{"formula": "Co(NH3)6(SeCN)Cl2", "sg": "C2/m, #12", "xc": "r²SCAN + SOC", "r2SCAN gap with SOC [eV]": 2.96}
{"formula": "Sr3AlP3", "sg": "Pnma, #62", "xc": "r²SCAN + SOC", "r2SCAN gap with SOC [eV]": 1.05}
{"formula": "C14H16O4Se", "sg": "C2/c, #15", "xc": "r²SCAN + SOC", "r2SCAN gap with SOC [eV]": 3.78}
{"formula": "C4H8Li2O8", "sg": "P-1, #2", "xc": "r²SCAN + SOC", "r2SCAN gap with SOC [eV]": 5.16}
{"formula": "K2Li2ThSe4", "sg": "C2/m, #12", "xc": "r²SCAN + SOC", "r2SCAN gap with SOC [eV]": 2.55}
{"formula": "orthorhombic-I ZrO2", "sg": "Pbca", "xc": "r²SCAN + SOC", "r2SCAN gap with SOC [eV]": 4.11, "measured": "ZrO2 (P21/c): band gap 5.5 eV"}
{"formula": "NaLi2BiBr6", "sg": "R3, #146", "xc": "r²SCAN + SOC", "r2SCAN gap with SOC [eV]": 2.63}
{"formula": "Rb3BiO3", "sg": "P2_13, #198", "xc": "r²SCAN + SOC", "r2SCAN gap with SOC [eV]": 3.53}
{"formula": "KTlIn2Br4", "sg": "P2/m, #10", "xc": "r²SCAN + SOC", "r2SCAN gap with SOC [eV]": 1.80}
{"formula": "Zr3Pt3As4", "sg": "I-43d", "xc": "r²SCAN + SOC", "r2SCAN gap with SOC [eV]": 1.24}
{"formula": "In2ZrI6", "sg": "R-3, #148", "xc": "r²SCAN + SOC", "r2SCAN gap with SOC [eV]": 1.47}
{"formula": "RbHP2O6", "sg": "C2/c, #15", "xc": "r²SCAN + SOC", "r2SCAN gap with SOC [eV]": 6.13}